First-principles data

rhombohedral CsGeCl<sub>3</sub> in No. 160 / vdW-DF-cx / calculated smallest direct gap: 1.63 eV
SrIn2O4 in Pnma / revPBE+D3 / calculated smallest direct gap: 2.03 eV [experiment: band gap 3.6 eV (tunnel structure)]
K<sub>2</sub>EuGeSe<sub>5</sub> in No. 14, structure relaxed with r2SCAN+rVV10 / r2SCANh / calculated smallest direct gap: 1.07 eV [experiment: band gap 1.84 eV (monoclinic)]
ZnS2 in Pa-3, on the r2SCAN structure / G0W0 from r2SCAN / calculated smallest direct gap: 3.11 eV
rutile SnO2 in P42/mnm, on the r2SCAN structure / HLE17 / calculated smallest direct gap: 1.46 eV [experiment: band gap 3.5 eV (rutile)]
CsOH in Cmc21 / HSEsol / calculated smallest direct gap: 5.53 eV
black orthorhombic CsPbI<sub>3</sub> / HSE06 / calculated smallest direct gap: 2.34 eV
thortveitite-type Mn<sub>2</sub>P<sub>2</sub>O<sub>7</sub> in No. 12 / PBE0 / calculated smallest direct gap: 6.18 eV
cubic BAs, r²SCAN-relaxed geometry / PBE0 / calculated smallest direct gap: 4.77 eV [experiment: smallest direct gap 4.12 eV (zinc blende, 300 K, spectroscopic ellipsometry)]
EuGa<sub>2</sub>Se<sub>4</sub> in No. 70, structure relaxed with r2SCAN+rVV10 / CAM-B3LYP / calculated smallest direct gap: 5.02 eV
spinel-type K<sub>2</sub>Cd(CN)<sub>4</sub> / revTPSS / calculated smallest direct gap: 6.40 eV
BeI2 in I41/acd / PBE0 (remark: it relaxed far from the starting structure) / calculated smallest direct gap: 5.94 eV
LuMnO<sub>3</sub> in No. 185 / PBE0 / calculated smallest direct gap: 3.44 eV [experiment: LuMnO3 (P63cm): smallest direct gap 1.5 eV (film, direct Tauc plot)]
Sr2CuO2Cl2 in I4/mmm / HSEsol / calculated smallest direct gap: 3.48 eV
chalcopyrite CuInTe<sub>2</sub> / PBE+D3 / calculated smallest direct gap: 0.09 eV [experiment: band gap 1.0 eV]
Ba<sub>2</sub>YInTe<sub>5</sub> in No. 36 / revTPSS / calculated smallest direct gap: 0.78 eV [experiment: band gap 1.36 eV (powder, diffuse reflectance)]